Hf2PdSb3 (P-4m2) by r²SCAN → density of electronic states g(E) within roughly 0.4 eV on either side of the Fermi level 0.473 states/eV per atom
Lu4NiGa12 (Im-3m), Hf substituting for Lu, 1 in 8 by r2SCAN-L → density of electronic states g(E) within roughly 0.4 eV on either side of the Fermi level 0.282 states/eV per atom
ordered YCu$_{2}$Ga$_{0.5}$Al$_{1.5}$ (#21), Ge-on-Al substitution (4-fold site), 1 in 9 by PBEsol → density of electronic states g(E) within roughly 0.4 eV on either side of the Fermi level 0.468 states/eV per atom
IrFeO$_{4}$ (#109), Co-on-Fe substitution, 1 in 4 by r²SCAN → density of electronic states g(E) within roughly 0.4 eV on either side of the Fermi level 0.333 states/eV per atom, spin polarisation near the Fermi level -2.04 %, M$_{tot}$ per cell 1.26 μ_B, largest local spin magnetic moment μ$_{spin}$ 1.437 μ_B
Ba3Ga4Si2 (C2/m), neutral Si interstitial, 27-atom cell by HSE06 → density of electronic states g(E) within roughly 0.4 eV on either side of the Fermi level 0.322 states/eV per atom
NiSrGe$_{3}$ (#107) by PBEsol → density of electronic states g(E) within roughly 0.4 eV on either side of the Fermi level 0.330 states/eV per atom
Mo$_{6}$Nb$_{2}$CN$_{7}$ (#156), Bi-on-Mo substitution (site 2 of 6), 16.7% Bi by HSE06 (remark: doubtful: this method may have relaxed the cell to another structure than the given one) → density of electronic states g(E) within roughly 0.4 eV on either side of the Fermi level 0.237 states/eV per atom
Ta$_{2}$ZrK$_{3}$O$_{9}$ (#164), neutral K vacancy defect (site 2 of 2), 45-atom cell by r²SCAN → density of electronic states g(E) within roughly 0.4 eV on either side of the Fermi level 0.443 states/eV per atom
HfCoGe (P4/nmm), neutral Co vacancy, 24-atom cell by HSE06 → density of electronic states g(E) within roughly 0.4 eV on either side of the Fermi level 0.389 states/eV per atom
AlB2-type chromium diboride (#191) by PBEsol → density of electronic states g(E) within roughly 0.4 eV on either side of the Fermi level 0.750 states/eV per atom, spin polarisation near the Fermi level 43.53 %, largest local spin magnetic moment μ$_{spin}$ 0.575 μ_B [lab value: ordered moment = 0.5 μB (for Cr, in a cycloidal order, by neutron scattering, on a very thin sample)]
ordered IrPt$_{3}$Ge$_{0.5}$Si$_{3.5}$ (#6) by r2SCAN+D3(BJ)-ATM → density of electronic states g(E) within roughly 0.4 eV on either side of the Fermi level 0.199 states/eV per atom
Cr$_{5}$MgS$_{8}$ (#119) by r²SCAN → density of electronic states g(E) within roughly 0.4 eV on either side of the Fermi level 0.284 states/eV per atom, spin polarisation near the Fermi level 100 %, largest local spin magnetic moment μ$_{spin}$ 3.455 μ_B
Mg2AuIn (P4/mmm), neutral Au vacancy, 32-atom cell by optB88-vdW → density of electronic states g(E) within roughly 0.4 eV on either side of the Fermi level 0.347 states/eV per atom
ordered Hf$_{0.5}$Ti$_{0.5}$MoN (#6) by optB88-vdW → density of electronic states g(E) within roughly 0.4 eV on either side of the Fermi level 0.477 states/eV per atom
CuRhZrSi$_{2}$ (#119), neutral Zr-on-Rh antisite, 25-atom cell by rMS-RPBEl → density of electronic states g(E) within roughly 0.4 eV on either side of the Fermi level 0.454 states/eV per atom
Cu3SbS4 (Pmn21), Ga substituting for Cu (site 2 of 2), 1 in 12 by r²SCAN (remark: doubtful: the average over energy may be far from the value at the Fermi level itself, and can even change the other way) → density of electronic states g(E) within roughly 0.4 eV on either side of the Fermi level 0.318 states/eV per atom
NiRh$_{2}$Ti (#123), Pd-on-Ni substitution, 1 in 8 by HSE06 → density of electronic states g(E) within roughly 0.4 eV on either side of the Fermi level 0.602 states/eV per atom
CuZrSi (#62) by vdW-DF3-opt2 → density of electronic states g(E) within roughly 0.4 eV on either side of the Fermi level 0.450 states/eV per atom
Hf4S5Se2Te (Cm), As substituting for S (site 2 of 5), 1 in 20 by r2SCAN+D3(BJ) → density of electronic states g(E) within roughly 0.4 eV on either side of the Fermi level 0.085 states/eV per atom
Zr4GaAl (P4/mcc), neutral Zr-on-Al antisite, 24-atom cell by PBEsol → density of electronic states g(E) within roughly 0.4 eV on either side of the Fermi level 1.001 states/eV per atom
Co$_{3}$Si (#194), Sn-on-Co substitution, 1 in 18 by PBEsol → density of electronic states g(E) within roughly 0.4 eV on either side of the Fermi level 1.295 states/eV per atom
OsAcRb$_{2}$O$_{6}$ (#225), Cl-on-O substitution, 16.7% Cl by r²SCAN → density of electronic states g(E) within roughly 0.4 eV on either side of the Fermi level 0.658 states/eV per atom
Al$_{3}$AgPt$_{4}$Y$_{2}$ (#115), Zn-on-Al substitution (8-fold site), 6.67% Zn by r²SCAN → density of electronic states g(E) within roughly 0.4 eV on either side of the Fermi level 0.427 states/eV per atom
L12 Rh$_{3}$V by optB88-vdW → density of electronic states g(E) within roughly 0.4 eV on either side of the Fermi level 0.771 states/eV per atom
AuNi$_{4}$Ti (#216), neutral Ni-on-Ti antisite, 24-atom cell by r²SCAN → density of electronic states g(E) within roughly 0.4 eV on either side of the Fermi level 0.858 states/eV per atom, spin polarisation near the Fermi level -36.16 %, M$_{tot}$ per cell 5.849 μ_B, largest local spin magnetic moment μ$_{spin}$ 0.864 μ_B
Pt2Se3Te (P2/m), neutral Te vacancy, 24-atom cell by optB86b-vdW → density of electronic states g(E) within roughly 0.4 eV on either side of the Fermi level 0.340 states/eV per atom
AuPtCa$_{2}$N (#123), neutral Pt-on-Au antisite, 30-atom cell by rev-vdW-DF2 → density of electronic states g(E) within roughly 0.4 eV on either side of the Fermi level 0.420 states/eV per atom
Ca3RhZn3 (P-1), Ga substituting for Zn (3-fold site), 1 in 12 by r2SCAN+SOC → density of electronic states g(E) within roughly 0.4 eV on either side of the Fermi level 0.571 states/eV per atom
PdPt$_{5}$ (#123), neutral interstitial B atom, 24-atom cell by PBEsol → density of electronic states g(E) within roughly 0.4 eV on either side of the Fermi level 1.390 states/eV per atom
Ti$_{2}$WHfO$_{8}$ (#12), neutral interstitial Li atom, 36-atom cell by PBEsol (remark: doubtful: it relaxed to a cell whose proportions differ from the given one's by over 8%) → density of electronic states g(E) within roughly 0.4 eV on either side of the Fermi level 0.492 states/eV per atom, spin polarisation near the Fermi level 4.79 %, M$_{tot}$ per cell 1.125 μ_B, largest local spin magnetic moment μ$_{spin}$ 0.324 μ_B
Mg$_{3}$CaBa$_{2}$ (#123), Zr-on-Ca substitution, 25% Zr by TASK → density of electronic states g(E) within roughly 0.4 eV on either side of the Fermi level 0.796 states/eV per atom
Nb16CuRh15 (I4/mmm) by HISS → density of electronic states g(E) within roughly 0.4 eV on either side of the Fermi level 0.670 states/eV per atom